{"compound": "Na2ZnSiO4", "space_group": "Pc", "method": "r2SCAN", "theoretical density [g/cm^3]": 3.39, "formation energy with respect to competing phases [meV/atom]": -19, "cohesive energy (E_coh) [eV/atom]": 4.80, "measured": "density = 3.4 g/cm³ (single crystal)"}
{"compound": "calcium cadmium oxide (Ca2CdO3)", "space_group": "C2/m", "method": "r²SCAN+rVV10", "theoretical density [g/cm^3]": 5.00, "formation energy with respect to competing phases [meV/atom]": 0, "cohesive energy (E_coh) [eV/atom]": 5.02}
{"compound": "Sn12Ge11TeO48", "space_group": "Cmmm", "method": "B3LYP", "calculated Eg (with SOC) [eV]": 1.93, "theoretical density [g/cm^3]": 6.47, "formation energy with respect to competing phases [meV/atom]": 105}
{"compound": "thallium niobium oxide (TlNb2O5)", "space_group": "Pnma", "method": "r2SCAN", "atomic volume [A^3/atom]": 15.3}
{"compound": "wurtzite ZnTe", "space_group": "P63mc", "method": "r2SCAN", "atomic volume [A^3/atom]": 28.6, "measured": "volume = 27.59 Å³/atom (diffraction)"}
{"compound": "lanthanum aluminum rhodium oxide (La2AlRhO6)", "space_group": "P21/c", "method": "TASK", "calculated Eg^dir − Eg (TASK) [eV]": 0.00}
{"compound": "Al4Ge3Sb4SiO24", "space_group": "Cmm2", "method": "r²SCAN+rVV10", "theoretical density [g/cm^3]": 5.84, "formation energy with respect to competing phases [meV/atom]": 14, "cohesive energy (E_coh) [eV/atom]": 5.41}
{"compound": "KLa7Pt2Rh2Te6", "space_group": "P-3m1", "method": "r²SCAN+rVV10", "Wulff-shape surface energy Σγ_hkl A_hkl/ΣA_hkl [J/m^2]": 0.72, "proportion of the equilibrium particle surface occupied by the dominant facet type [%]": 53, "flatness of the equilibrium crystal habit": 1.54, "degree of elongation of the equilibrium particle shape": 1, "equilibrium crystal shape (ECS) sphericity Ψ": 0.88, "formation energy of a 5 nm nanoparticle [eV/atom]": -1.292}
{"compound": "cobalt aluminum silicide (Co3Al2Si)", "space_group": "P-3m1", "method": "r2SCAN", "RMS Fermi velocity vF,rms [10⁵ m/s]": 6.29, "ħω_p,a [eV]": 5.48, "b-axis plasma frequency [eV]": 5.48, "plasma energy along the c direction [eV]": 5.36}
{"compound": "thallium barium indium oxide (TlBa2InO5)", "space_group": "Ima2", "system": "ion: O, by: vacancy, directions: 3", "method": "r²SCAN (on a learned potential's structures, which DFT didn't relax again where its forces were small, with any size correction from that potential's own relaxations)", "remark": "here with no correction for the supercell's size", "Em (O vacancy, 3D) [eV]": 1.15}
{"compound": "Hf2SbN2", "space_group": "C2/m", "method": "r2SCAN", "bulk modulus K [GPa]": 112}
{"compound": "lanthanum lutetium oxide (LaLuO3)", "space_group": "Pnma", "method": "HSE06", "electronic contribution to the dielectric constant": 4.06, "wavenumber of the lowest optical phonon at the Γ point [cm⁻¹]": 75, "highest phonon frequency at Γ with the non-analytical term correction [cm⁻¹]": 632}